Sn4SiCGe4 (P1); r2SCAN; cell volume per atom: 24 Å^3/atom
CaMgMo2N6 (P1), +1% biaxial strain in the (010) plane; r2SCAN; cell volume per atom: 14 Å^3/atom
Sr3SnSe (Pm-3m); AM05; cell volume per atom: 38 Å^3/atom
TaNb3As2P2 (Cm); PBEsol; cell volume per atom: 16 Å^3/atom
silicon disulfide (Fd-3m); r2SCAN; cell volume per atom: 38 Å^3/atom [measured: SiS2 (I-42d): volume = 21.34 Å³/atom (diffraction)]
hexagonal tungsten carbide (P-6m2), +3% uniaxial strain along [11-20]; HSE06; cell volume per atom: 10 Å^3/atom [measured: unstrained WC (P-6m2): volume = 10.38 Å³/atom (300 K, diffraction)]
Ag4InSn2Sb (Pmm2); HSE06; cell volume per atom: 22 Å^3/atom
Co3GeO4 (I-42m); r2SCAN; cell volume per atom: 12 Å^3/atom
Zr4Fe2Pt2SbAs3 (C2), -1.5% biaxial strain in the (100) plane; PBEsol; cell volume per atom: 18 Å^3/atom
MnIr2Al4 (R-3m); PBEsol; cell volume per atom: 15 Å^3/atom
Sr2ZnPBi (P21/m); r2SCAN; cell volume per atom: 31 Å^3/atom
WPO4F (C2/c), +1% biaxial strain in the (001) plane; PBEsol; cell volume per atom: 14 Å^3/atom
Hf2ZrSe4Te2 (Cm); r²SCAN+D3(BJ); cell volume per atom: 27 Å^3/atom
Ir8Ni3 (C2/m); PBEsol; cell volume per atom: 13 Å^3/atom
lead selenide (R3m); PET-MAD-S 1.6 (machine-learned potential); cell volume per atom: 35 Å^3/atom [measured: PbSe (Fm-3m): volume = 28.45 Å³/atom (120 K, diffraction)]
Sc4PtNi2Ga (R-3m); vdW-DF2; cell volume per atom: 18 Å^3/atom
rhombohedral B13C2; r2SCAN; cell volume per atom: 7 Å^3/atom
B2Br3I3 (Pm), at 8 GPa; MACE-MPA-0+D3(BJ) (machine-learned potential); cell volume per atom: 25 Å^3/atom
Y2MnPd4As3 (P-4m2); SevenNet-l3i5 (machine-learned potential); cell volume per atom: 19 Å^3/atom
Nb2VW (P4/mmm); HSE06; cell volume per atom: 16 Å^3/atom
Au4Li4Ge (I4/mmm); MACE-MPA-0 (machine-learned potential); cell volume per atom: 17 Å^3/atom
Li3NbS2Se2 (Cmm2); r2SCAN; cell volume per atom: 29 Å^3/atom
Ba2LaRuO6 (R-3), +2% uniaxial strain along [0001]; PBEsol; cell volume per atom: 15 Å^3/atom [measured: unstrained Ba2LaRuO6 (P-1): volume = 15.59 Å³/atom (diffraction)]
orthorhombic beryllium silicon nitride (Pna21), -1% biaxial strain in the (010) plane; r2SCAN; cell volume per atom: 8 Å^3/atom [measured: unstrained BeSiN2 (Pna21): volume = 8.36 Å³/atom (diffraction)]